Calculated properties

We ran TPSS on InO$_{6}$V$_{2}$ [C2/m] and found that its total magnetic moment per atom is 0.11 μB/atom.
We ran DFT (r2SCAN) on Hf4TiNbN6 [P3m1] (+1.8% shear strain between [0001] and [1-100]) and found that its average distance from each atom to its closest neighbor is 2.198 Å, its shortest Nb–neighbor distance in the first coordination shell is 2.237 Å and its longest Nb–X distance (X = first-shell neighbor) is 2.273 Å.
We ran SevenNet-l3i5 (machine-learned potential) on Pd2Pb [P63/mmc] and found that its mean atomic volume is 18.6 Å3/atom.
When WAs2 [C2/m] (+1.6% biaxial strain in the (001) plane) is calculated with DFT (PBEsol), the electronic density of states near the Fermi level (within about 0.2 eV) is 0.421 states/eV per atom, the strain energy E$_{s}$ is 7.492 meV atom⁻¹ and the half-trace of the in-plane stress tensor (compression negative) is 4.421 GPa.
When Se$_{4}$TiZr [P2/m] (-3% [010] uniaxial strain, lateral dimensions fixed) is calculated with rVV10, the theoretical bandgap is 0.00 eV.
When KNaRbSb [P6$_{3}$mc] is calculated with DFT (PBEsol), the heat of formation is -0.42 eV per atom.
We ran hybrid DFT (HSE06) on Br$_{2}$HK [I4/mcm] and found that its mean atomic volume is 28.9 Å3/atom.
We ran DFT (PBEsol) on MoNi$_{2}$Rh [P4/mmm] and found that its total magnetic moment per atom is 0.10 μB/atom.
We ran PET-OMAD-S (machine-learned potential) on AsScTe [P4/nmm] and found that its lowest optical-branch frequency at the BZ center (negative for an imaginary mode) is 73.47 cm⁻¹.
When BaCd$_{2}$Cs$_{2}$Se$_{4}$ [C2/m] is calculated with TASK, the electron effective mass m* is 0.39 m_e.
When CoIn$_{6}$La [P4/mmm] is calculated with DFT (PBEsol), the mean atomic volume is 23.5 Å3/atom.
We ran HSE06+D3(BJ) on Hf2Zr2Se7Te [Cm] (+2% uniaxial strain along [001], other dimensions held) and found that its theoretical minimum direct energy gap is 0.428 eV.
We ran DFT (PBEsol) on Mg3Zn3Se4Te2 [P3m1] and found that its lowest optical-branch frequency at the BZ center (negative for an imaginary mode) is 20.23 cm⁻¹.
We ran HSE06+BSE on fluorite calcium difluoride (biaxially strained by +1.5% in the (110) plane) and found that its binding energy E$_{bind}$ of the lowest momentum-direct exciton is 1.336 eV, its optical gap (lowest bright exciton) is 8.106 eV and its refractive index at 589 nm including excitonic effects is 1.567. In experiments on unstrained CaF2 (Fm-3m), the exciton binding energy is 1 eV (single crystal, from exciton peak to conduction band bottom, spectra accuracy about 0.6 eV, X-ray emission/quantum yield spectra). In experiments on unstrained CaF2 (fluorite, Fm-3m), the refractive index is 1.4339 (at 589 nm).
When Hg$_{2}$Mg$_{2}$SSe$_{3}$ [Pm] is calculated with Hartree-Fock, the median of the optical transition energies is 12.82 eV.
When BaGa$_{2}$HgZn [Imm2] is calculated with r²SCAN+SOC, the mean atomic volume is 23.4 Å3/atom.
We ran hybrid DFT (HSE06) on BeMnS2 [I-42d] (at 4.5 GPa) and found that its total magnetic moment per atom is 0.00 μB/atom.
We ran vdW-DF3-opt1 on C$_{8}$H$_{9}$NTe [P$\bar{1}$] (remark: doubtful) and found that its reciprocal of the direction-averaged inverse hole effective mass is 4.677 m_e.
When CV2 [Pbcn] is calculated with PET-OMAD-S (machine-learned potential), the mean atomic volume is 10.6 Å3/atom. When CV2 (Pbcn) is measured, the volume is 10.99 Å³/atom (diffraction).
When SnF$_{4}$ (stannic fluoride) [C2/c] is calculated with HSE06+D3(BJ), the theoretical minimum direct energy gap is 5.029 eV and the reciprocal of the direction-averaged inverse hole effective mass is 1.693 m_e.
When LuMn2Sn2 [I4/mmm] is calculated with MACE-MPA-0 (machine-learned potential) (remark: not the ground state), the heat of formation is -0.13 eV per atom.
When MgCd4Zn3S8 [P3m1] is calculated with GAM, the reciprocal of the direction-averaged inverse hole effective mass is 0.622 m_e.
We ran hybrid DFT (HSE06) on CdGeZn2O4 [P2/m] and found that its theoretical minimum direct energy gap is 2.567 eV and its median of the optical transition energies is 6.269 eV.
We ran DFT (LDA) on NbTe (niobium monotelluride) [P6$_{3}$/mmc] (remark: doubtful: it includes the strain energy of another functional's geometry) and found that its heat of formation is -0.15 eV per atom.